Q: What does r²SCAN give for monoclinic MoO2 (space group P21/c)?
A: The mass per unit volume is 6.50 g/cm^3, the cohesive energy is 5.84 eV/atom and the total density of states (TDOS) at EF is 0.197 per eV per atom.
Experimentally, MoO2 (P21/c) has a density of 6470 kg/m³ (298 K) and a cohesive energy of 6.03 eV per atom (atomization enthalpy at 298 K, from measured heats, thermochemical cycle).

Task: estimate the HSE06 result for Sr2Ca2Ru2O9 (space group P321).
Answer: maximum atomic magnetic moment μ_max 1.47 Bohr magnetons, spontaneous magnetization 0.00 T and energy advantage of parallel spin alignment over the best alternative arrangement -12 meV per magnetic atom

Q: What does r²SCAN give for MgIn2Se2S2 (space group Imma)?
A: The ε_elec from r2SCAN is 7.00.

Task: estimate the HSE06 result for La2O2(O2) (space group C2/m).
Answer: computed minimum vertical gap between the valence and conduction bands 5.44 eV

Task: estimate the r2SCAN+U result for Ca3FeScSi3O12 (space group Ia-3).
Answer: modulus of elasticity in shear 84 GPa and Young's modulus 213 GPa

Q: What does r2SCANh give for CuZn14InS16 (space group I-42m)?
A: The magnetic moment per atom is 0.00 Bohr magnetons per atom.

Task: estimate the r2SCAN+U result for CaFeGe2O6 (110) (space group C2/c).
Answer: adsorption energy of atomic hydrogen on a surface anion 0.68 eV

Q: What does r²SCAN give for CeSi (cerium monosilicide) (space group Pnma) (remark: the magnetic order is undecided)?
A: The magnetic moment per atom is 0.73 Bohr magnetons per atom.
In the lab, CeSi (Pnma) shows a saturation moment per atom of 0.875 μB (orthorhombic FeB-type, single crystal).

Q: What does r2SCAN+rVV10 give for Mg3VS4 (space group R-3m)?
A: The magnetic moment per atom is 0.00 Bohr magnetons per atom.

Q: What does r²SCAN give for Nb2CoOsSn2 (102) (space group I-42d)?
A: The E_vac − EF is 4.29 eV.

Q: What does the study of a defect (r2SCAN, against HSE06's band edges) give for H_i in K2Cu2HfTe4 (space group P4_2/mcm)?
A: The formation energy of H_i⁺ at the VBM is 1.26 eV.

Task: estimate the r²SCAN result for Zn2ScGaO5 (21-30) (space group P6_3/mmc).
Answer: surface energy per unit area 1.25 J/m2

Task: estimate the r²SCAN result for Ti16Ge5N12 (space group P-6m2).
Answer: magnetic moment per atom 0.00 Bohr magnetons per atom

Task: estimate the r2SCAN with independent particles and HSE06's gap, where absorption reaches 1 per μm result for enargite-type copper thiophosphate (gap: HSE06, wavelength: 589, thickness: 500) (remark: by direct transitions alone, 0.17 eV above the indirect gap).
Answer: photon energy at which the absorption coefficient reaches 1 μm⁻¹ 2.41 eV

Q: What does HSE06 give for Li3TeF (space group Pm-3m)?
A: The computed bandgap is 3.58 eV.

Q: What does PET-MAD, on structures that it relaxed and DFT didn't give for wurtzite manganese(II) oxide (10-10) (remark: on (10−10), next to Mn)?
A: The Ea(H2(g) dissociative adsorption, MLIP//MLIP) is 0.04 eV, the activation energy for H2* dissociation (ML potential energies and geometries) is 0.69 eV, the transition-state energy ETS for dissociative adsorption of H2 (ML force field for both relaxation and energies) is 0.04 eV and the MLIP energy of adjacent coadsorbed H2 fragments (MLIP-relaxed structures) is -0.65 eV.

Task: estimate the the study of adsorption in HSE06 (starting from r2SCAN+rVV10's structures) result for PtAlTe (100) (space group P2_1/c) (slab: large).
Answer: E_ads of CO (HSE06) -0.98 eV

Q: What does the study of adsorption in BEEF-vdW (on RPBE's structures) give for the (111) surface of WRh7 (space group Fm-3m)?
A: The BEEF-vdW ensemble spread of the H* binding energy is 0.07 eV, the standard deviation σ_BEEF of the binding energy of adsorbed CO is 0.21 eV and the Bayesian error estimate (BEEF-vdW) for the difference in hydrogen and CO adsorption energies is 0.19 eV.

Task: estimate the HSE06 result for Li3N (lithium nitride) (space group Pm-3n).
Answer: computed bandgap 4.29 eV
In the lab, Li3N (hexagonal alpha-Li3N, P6/mmm) shows a band gap of 2.18 eV (single crystal, optical measurement).

Task: estimate the r2SCAN+rVV10 result for YInS2 (space group C2/m).
Answer: bulk modulus B0 42 GPa

Q: What does r²SCAN give for LuGe2 (space group Cmmm)?
A: The computed bandgap is 0.00 eV.
Experimentally, LuGe2 (ZrSi2 type, Cmcm) has a band gap of 0 eV (a metal, no gap).

Q: What does r2SCAN+rVV10 give for Ac3IrC4 (space group C2/m)?
A: The mass per unit volume is 9.73 g/cm^3, the formation energy with respect to competing phases is 49 meV per atom, the cohesive energy is 6.56 eV/atom and the total density of states (TDOS) at EF is 0.23 per eV per atom.

Task: estimate the r2SCAN+U result for K2Ba4Ni5TeO18 (space group P-3m1).
Answer: modulus of elasticity in shear 23 GPa and Young's modulus 63 GPa

Task: estimate the DD-r2SCANH with spin-orbit coupling result for Sr3MoO6 (space group R-3).
Answer: computed bandgap 4.98 eV